LiBBr4 [No. 63] by r²SCAN, of the electrons alone => n 1.794, linear birefringence 0.059
Sr2(CN2)Cl2 [C2/m] by r²SCAN => magnetic moment per atom 0.00 Bohr magnetons per atom
NdTaO4 [No. 36] by r²SCAN => volume 13.4 A^3/atom; vs experiment: NdTaO4 (C2/c): volume 13.06 Å³/atom (diffraction)
RhSiS [No. 14] by r²SCAN => mass per unit volume 5.79 g/cm³, cohesive energy per atom 4.99 eV atom⁻¹, DOS(EF) 0.122 per eV per atom
LaAlF6 [No. 148], temperature: 300 by Boltzmann equation in PET-MAD, on a structure that the potential relaxed and DFT didn't => off-diagonal fraction κOD/κL at 300 K (phonon Boltzmann transport, MLFF) 12 %, relative contribution of four-phonon processes to the scattering of heat-carrying modes at 300 K, from the Boltzmann transport equation with a machine-learned potential 11 %
Ac3MgAlS7 [No. 173] by r²SCAN => mass per unit volume 5.31 g/cm³, energy above the convex hull of competing phases -29 meV atom⁻¹, cohesive energy per atom 5.24 eV atom⁻¹
LiIn(CO3)2 [No. 148] by HSE06 => εs 9.0
RhPo3 [No. 62] by r²SCAN+D4 => formation enthalpy -0.18 eV atom⁻¹
Li3N [No. 191] by the Wannier-Mott model (on r²SCAN's masses and permittivity) => Wannier-Mott exciton radius 11.0 Å, excitonic binding energy EB from the Mott–Wannier model 0.128 eV
AgCdPS4 [No. 82] by r²SCAN+rVV10 => mass per unit volume 3.78 g/cm³, energy above the convex hull of competing phases 16 meV atom⁻¹, cohesive energy per atom 3.31 eV atom⁻¹
NaHf3P4 [No. 166] by GGA-PBEsol => ρ(300 K) for 8 nm × 8 nm wire 65.4 uOhm cm
KHg2InO4 [No. 12], gap: HSE06, wavelength: 589, thickness: 500 by r²SCAN with independent particles and HSE06's gap, at 589 nm => index of refraction at λ = 589 nm (if hν is below the direct bandgap) 2.07, birefringence Δn at 589 nm for a photon energy below the direct gap 0.404
BaHgTiSe4 [I-4] by r²SCAN => theoretical energy band gap 0.64 eV
Rb2Lu2HfO6 [No. 8] by r²SCAN+rVV10 => lowest optical phonon frequency at Γ 54 cm⁻¹, maximum zone-center phonon frequency with LO-TO splitting 600 cm⁻¹
AgScP2S6 [P-31c] by HSE06 => theoretical minimum vertical gap between the valence and conduction bands 2.98 eV
Hf3AlN [No. 63] by PET-OMAD, Reuss's bound at 300 K (on a structure that the potential relaxed and DFT didn't) => bulk modulus in the Reuss approximation at 300 K computed with a machine-learned force field 133 GPa; vs experiment: Hf3AlN (phase not stated): bulk modulus 149 GPa (ceramic)
Ac2NiPd [No. 12] by r²SCAN => volume 26.8 A^3/atom
Na3DyCl6 [P21/c] by r²SCAN => high-frequency relative permittivity 2.70
BaThN2 [No. 194] by HSE06 => theoretical minimum vertical gap between the valence and conduction bands 1.48 eV
ZrPtSi [No. 62] by GGA-PBEsol => volume 16.1 A^3/atom; vs experiment: volume 16.17 Å³/atom (295 K, diffraction)
CsFeP2O7 [No. 14] by r²SCAN+U => maximum local moment m_max 4.09 Bohr magnetons, saturation magnetization 0.00 T, min(E_non-FM) − EFM -13 meV per magnetic atom
BaZrN2 [No. 129], temperature: 300 by Boltzmann equation in PET-MAD, on a structure that the potential relaxed and DFT didn't => off-diagonal fraction κOD/κL at 300 K (phonon Boltzmann transport, MLFF) 3 %, relative contribution of four-phonon processes to the scattering of heat-carrying modes at 300 K, from the Boltzmann transport equation with a machine-learned potential 15 %, phonon MFP at 50% of cumulative κL at 300 K from the Boltzmann transport equation with an MLIP 11.9 nm
LiZnF3 [No. 161] by HSE06 => theoretical energy band gap 7.03 eV
LuYAg2S4 [No. 44] by r²SCAN+rVV10 => mass per unit volume 5.96 g/cm³, energy above the convex hull of competing phases 20 meV atom⁻¹, cohesive energy per atom 4.97 eV atom⁻¹
WC-type TaN by r²SCAN => mass per unit volume 15.03 g/cm³, energy above the convex hull of competing phases 22 meV atom⁻¹, cohesive energy per atom 7.71 eV atom⁻¹, DOS(EF) 0.03 per eV per atom; vs experiment: TaN (hexagonal, P-62m): cohesive energy 7.8 eV per atom (atomization enthalpy at 298 K, thermochemical cycle); TaN (ε, hexagonal B35): density 14.3 g/cm³
BaZnO2 [Cmcm] by PBE0 => Eg^PBE0 3.40 eV
Tl2SeBr4Cl2 [No. 139] by r²SCAN+rVV10 => magnetic moment per atom 0.00 Bohr magnetons per atom
Zr2CdC [No. 194] by r²SCAN => ρ(300 K) for 8 nm × 8 nm wire from r2SCAN 29.8 uOhm cm
chalcopyrite AgGaTe2, start: r²SCAN by GW (G₀W₀@r²SCAN) => theoretical energy band gap 1.41 eV; vs experiment: band gap 1.35 eV (chalcopyrite)
Tl4BaV2O8 [Cm] by r²SCAN+rVV10 => magnetic moment per atom 0.00 Bohr magnetons per atom
2H-PbI2 [P-3m1], temperature: 300, bands: hse06, carriers: electrons, doping: 19 by strained cells' stresses (r²SCAN+rVV10) => longitudinal elastic stiffness given to AMSET 24 GPa
Na2HfSe3 [No. 15] by HSE06 => theoretical minimum vertical gap between the valence and conduction bands 2.72 eV